Simulation summary

alpha-quartz germania in P3$_{2}$21
functional: PBE
static k value: 6.3
lab value: GeO2 (P42/mnm): static permittivity = 14.5 (single crystal, in the basal plane, infrared reflectance)

vacancy-ordered double perovskite rubidium hexachloropalladate
functional: LDA
computed electronic band gap: 1.18 eV

ordered NaCl$_{0.6}$I$_{0.4}$ in C2/m, +0.5% (001) biaxial strain
functional: PBE
longest Na bond length in the first coordination shell: 3.273 angstrom
out-of-plane strain ε$_{⊥}$ for the (001) orientation: -0.375 %

ordered Hf$_{0.5}$Zr$_{0.5}$S$_{2}$ in P$\bar{3}$m1, +4.5% (0001) biaxial strain
functional: SevenNet-l3i5+D3(BJ) (machine-learned potential)
lowest zone-center optical phonon frequency (negative if imaginary): 29.62 cm⁻¹

Mg$_{3}$CdZn$_{4}$O$_{8}$ in Pm, shear strain of +3% between the [001] and [010] directions
functional: SevenNet-0+D3(BJ) (machine-learned potential)
strain energy E$_{s}$: 1.292 meV per atom
shear component of the stress tensor: 1.101 GPa

In8SeSTe6 in Cmm2, -1.5% [010] uniaxial strain
functional: PBE
a: 7.150 angstrom
lattice parameter b: 11.90 angstrom
c-axis lattice parameter: 12.15 angstrom
ρ$_{calc}$: 5.768 g cm⁻³
nearest-neighbor distance averaged over all atoms: 2.933 angstrom
distance from tellurium to the closest atom in its first coordination shell: 2.850 angstrom

BiSbI$_{6}$, 2D form
functional: LDA
remark: without LO-TO splitting
highest Γ-point phonon frequency: 175 cm⁻¹

Ba2NbZrO6 in P4/mmm
functional: AM05
remark: doubtful: it includes the strain energy of another functional's geometry
formation energy: -3.03 eV/atom

La$_{2}$Au$_{4}$AgPb in R$\bar{3}$m, -2% (10$\bar{1}$0) biaxial strain
functional: PBE
atomic volume: 23.9 Å³ per atom

Fe3Co2Pt in P-3m1
functional: EAM (force field)
atomic volume: 11.5 Å³ per atom

niobium(V) oxide in Pmm2
functional: PBE0@PBE
computed direct band gap: 4.609 eV
lab value: Nb2O5 (orthorhombic, Pbam): band gap = 3.5 eV

Al$_{6}$PAs$_{2}$Sb$_{3}$ in P3m1, +1.5% (0001) biaxial strain
functional: PBEsol
out-of-plane strain ε$_{⊥}$ for the (0001) orientation: -0.806 %

ZnMn$_{2}$Se$_{4}$ in Fd$\bar{3}$m
functional: PBE
a: 10.69 angstrom
ρ$_{calc}$: 5.345 g cm⁻³
nearest-neighbor distance averaged over all atoms: 2.509 angstrom
lab value: a = 10.9 Å (spinel)

GaSe, sheet, -3% uniaxial strain in its plane, at right angles to a shortest lattice vector
functional: r²SCAN+D3(BJ)-ATM
strain energy E$_{s}$: 6.968 meV per atom
uniaxial stress (tension positive): -2.463 N/m

HfPtS$_{4}$, 2D form, under an in-plane biaxial strain of +1%
functional: HSE03
computed electronic band gap: 1.50 eV

CdHgSe2 in P-4m2, -3% biaxial strain in the (001) plane
functional: PET-OMat-S (machine-learned potential)
lowest zone-center optical phonon frequency (negative if imaginary): 25.34 cm⁻¹